First-principles data

r2SCAN meta-GGA gives SrW₂O₆ in P-31m a mass density of 7.103 g/cm3, a mean nearest-neighbour (NN) spacing of 2.038 Å, a length of lattice vector a of 5.376 Å, a lattice parameter c of 5.150 Å and an avg. NN distance at the Sr site (6 neighbors) of 2.559 Å.

HSE06 hybrid DFT predicts that Rb₂CdTiO₄ in I-4 has an elastic modulus C33 of 40.63 GPa, an elastic modulus C44 of 22.62 GPa, a ν_VRH of 0.355, a polycrystalline P-wave velocity of 3.894 km s⁻¹, a transverse acoustic velocity vT in polycrystalline form of 1.847 km s⁻¹ and a Debye temperature from elastic constants of 231.9 K.

HSE06 hybrid DFT gives CsY₂TlSe₄ in P-6m2 a theoretical bandgap energy of 2.34 eV.

DFT (PBEsol) predicts that V₄InAlC₂ in P-6m2 (P = 6 GPa) has an average volume per atom of 12.0 Å³ per atom.

WC predicts that WCu2Zn in P4/mmm (remark: doubtful) has a Fermi velocity averaged over the Fermi surface of 6.326 10⁵ m/s.

r2SCAN meta-GGA predicts that WAl in I4₁/amd has a N(E) within ~0.2 eV of EF of 0.415 states/eV per atom.

r2SCAN meta-GGA predicts that NbCo₂Si in Fm-3m has a N(E) within ~0.2 eV of EF of 0.346 states/eV per atom, a Fermi velocity averaged over the Fermi surface of 4.390 10⁵ m/s, a spin polarization P close to the Fermi level of 77.09 % and a maximum atom-resolved spin moment of 1.396 μB.

HSE06 hybrid DFT gives CoPd in Pmma (P = 20 GPa) a theoretical bandgap energy of 0.00 eV. In experiments on Pd0.5Co0.5 (alloy) at ambient pressure, the band gap is 0 eV (metallic, no gap).

PET-OMat-S+D3(BJ) (machine-learned potential) gives CS₁₄ in R-3m (P = 3 GPa) an average volume per atom of 21.2 Å³ per atom. Experiment gives CS14 (R-3m) at ambient pressure a volume of 25.30 Å³/atom (diffraction).

SevenNet-l3i5 (machine-learned potential) predicts that MgSc₂SiSe₆ in R-3 has an average volume per atom of 23.0 Å³ per atom.

DFT (PBEsol) gives Si₃Bi₄ in P-43m (remark: without LO-TO splitting) a top zone-centre optical mode of 325 cm⁻¹.

r2SCAN meta-GGA gives Mg₄HgS₂Te₃ in Cm an average volume per atom of 29.3 Å³ per atom.

DFT (PBEsol) predicts that WNi₃ in P6₃/mmc (under biaxial strain of +2.4% in the (11-20) plane) has a spectral reflectance at 589 nm of 66.49 %, a refractive index n (λ = 589 nm) of 4.792, an optical constant k at λ = 589 nm of 4.863, a refractive index n (λ = 193 nm) of 1.025 and an optical constant k at λ = 193 nm of 2.184.

r2SCAN+D3(BJ) gives SiCl₂F₃Br in Cmce (P = 0.5 GPa) a hole eff. mass (directional harmonic avg.) of 2.543 m_0.

mBEEF predicts that FeNi₃ in I4/mmm has a N(E) within ~0.2 eV of EF of 0.780 states/eV per atom, a Fermi velocity averaged over the Fermi surface of 2.972 10⁵ m/s, a spin polarization P close to the Fermi level of -65.40 % and a maximum atom-resolved spin moment of 3.072 μB. In the lab, FeNi3 (Cu3Au type (L1_2), Pm-3m) shows an ordered moment of 2.97 μB (for Fe, 298 K, neutron diffraction and magnetization).

DFT (PBEsol) predicts that BeNa₂F₄ in I-42m has a static relative permittivity of 8.9.

SevenNet-0 (machine-learned potential) gives RePt₆Zn in P4/mmm a heat of formation of -0.21 eV/atom.

GLLB-SC predicts that BiAlB₂O₆ in C2 (+3.38% shear deformation between [100] and [010]) has a conduction-band effective mass of 0.95 m_0.

HSE06 hybrid DFT gives Zr₆RuS in P-1 a N(E) within ~0.2 eV of EF of 0.382 states/eV per atom.

SevenNet-l3i5 (machine-learned potential) gives FePd5 in P4/mmm a lowest zone-centre optic mode frequency (negative when imaginary) of 50.34 cm⁻¹.

BLYP+SOC gives IrMn in P4/mmm (+2.4% shear deformation between [110] and [001]) a N(E) within ~0.4 eV of EF of 0.998 states/eV per atom, a maximum atom-resolved spin moment of 2.006 μB and a maximum absolute m_orb over all atomic sites of 0.097 μB.

DFT (PBEsol) predicts that BaZrN2 in I-42d (remark: without LO-TO splitting) has a top zone-centre optical mode of 775 cm⁻¹.

r2SCAN meta-GGA gives Pt₅ZnAl₂ in Cmmm an average volume per atom of 14.5 Å³ per atom.

DFT (PBEsol) predicts that Sc₂Co₃Ga in R-3m has a heat of formation of -0.45 eV/atom.

r2SCAN meta-GGA gives Pd2As in Cmc21 a length of lattice vector a of 3.403 Å, a b of 16.88 Å, a lattice parameter c of 6.569 Å, a mass density of 10.13 g/cm3, a mean nearest-neighbour (NN) spacing of 2.504 Å and a shortest bond length from As to its first coordination sphere of 2.481 Å. In experiments on it, a = 3.245, b = 16.844, c = 6.576 Å (on the paper's own axes). In experiments on Pd2As (palladoarsenide, P2/m), the density is 10.4 g/cm³.

PET-OMat-S (machine-learned potential) predicts that BeHg4Se5 in I-4 has a G_Hill of 18.27 GPa, a polycrystalline Young's modulus (Hill) of 48.46 GPa, an elastic modulus C11 of 65.60 GPa, an elastic modulus C12 of 33.13 GPa, an elastic modulus C13 of 39.62 GPa and an elastic modulus C33 of 62.22 GPa.

r2SCANh predicts that Ta2VO6 in P42/mnm (+2% biaxial strain in the (100) plane) (remark: not the ground state) has a theoretical bandgap energy of 1.05 eV.

TASK predicts that KB₂BiO₆ in R-3 (remark: doubtful) has a hole eff. mass (directional harmonic avg.) of 3.778 m_0.

HSE06@PBE gives rosiaite (lead metaantimonate) (P = 5 GPa) a theoretical direct gap Eg,dir of 3.546 eV.

r2SCAN meta-GGA gives V₄CrFe₃ in P4/mmm (remark: doubtful: it includes the strain energy of another functional's geometry) a heat of formation of 0.01 eV/atom.

HSE06 hybrid DFT gives HfZr₃O₈ in I-42m (+1.5% biaxial strain in (100), no Poisson relaxation) (remark: doubtful: the differences between the cells may be largely numerical noise or rounding) a photon energy at which the absorption coefficient reaches 10 μm⁻¹ of 5.893 eV and an optical constant k at λ = 193 nm of 0.457.

SevenNet-0 (machine-learned potential) gives Ba2UZnO6 in Fm-3m (+1.5% biaxial strain in the (001) plane) a strain energy per atom of 2.521 meV per atom and an average in-plane normal stress (+ tensile, − compressive) of 1.714 GPa.